DFT results

Mg1 O4 Zn3 (I-42m), -0.5% [100] uniaxial strain
functional: hybrid DFT (HSE06)
calculated E_gap: 3.0 eV
experimental value: Mg0.25Zn0.75O (alloy, wurtzite, P63mc): band gap 3.8 eV (film, 300 K, optical absorption)

Al2 As1 In2 N3 (Pmm2), in the Ga2Al2N3As lattice
functional: optB88-vdW
calculated E_gap: 0.0 eV

TiSi3C4 (Cm)
functional: DFT (PBEsol)
calculated E_gap: 1.3 eV

Ba2 Ge1 O6 Zr1 (Fm-3m)
functional: DD-RSH-CAM+SOC
calculated E_gap: 6.9 eV

Ba2 La1 O6 Zr1 (C2/m), -1.6% [010] uniaxial strain
functional: DFT (r2SCAN)
calculated E_gap: 0.0 eV

BaSrBi2O2Se3 (Cm)
functional: DFT (PBEsol)
calculated E_gap: 1.3 eV

NaLiSn2Cl6 (R3)
functional: DFT (r2SCAN)
calculated E_gap: 4.1 eV

Pd1 Sc1 Sn1 (F-43m)
functional: vdW-DF3-opt1
calculated E_gap: 0.0 eV

Ca6 Hf1 O8 (Fm-3m)
functional: DFT (LDA)
calculated E_gap: 4.0 eV

Ga1 In2 N4 Y1 (P3m1), in the ScIn2GaN4 lattice
functional: MS0
calculated E_gap: 1.0 eV

Br1 F2 Rb1 (R-3m), in the KBrF2 lattice
functional: hybrid DFT (HSE06)
remark: doubtful: a control may not isolate what it is meant to, or may not be quite as described
calculated E_gap: 4.5 eV

C6 Mo1 Si4 Ta1 (P3m1)
functional: hybrid DFT (HSE06)
calculated E_gap: 0.0 eV